Computed values

| compound | space group | system | experiment | method | remark | computed VBM–CBM gap [eV] |
|---|---|---|---|---|---|---|
| anhydrite II (calcium sulfate) | - | -4.5% biaxial strain parallel to (010), zero out-of-plane strain | - | AM05 | - | 6.6 |
| Ga2TeSe | P-6m2 | - | GaTe0.5Se0.5 (alloy, monoclinic, C2/m): band gap = 1.8 eV (nanostructure, photoluminescence) | r2SCAN+D3(BJ) | - | 0.6 |
| GaIn<sub>3</sub>S<sub>2</sub>Se<sub>2</sub> | P3m1 | (0001) biaxial strain, ε = +4.5% | - | HSE06@PBE | doubtful: the step to a band edge, which was taken from another method's bands, may not hold here | 0.0 |
| LiI | P63mc | - | LiI (P63mc): optical gap = 6.12 eV (film, exciton spectrum) | TPSS | - | 4.7 |